Simulation summary

CaCuSb [P63/mmc] was studied in GGA-PBEsol, where its V/N equals 22.5 Å^3/atom. When it is measured, the volume is 23.29 Å³/atom (diffraction).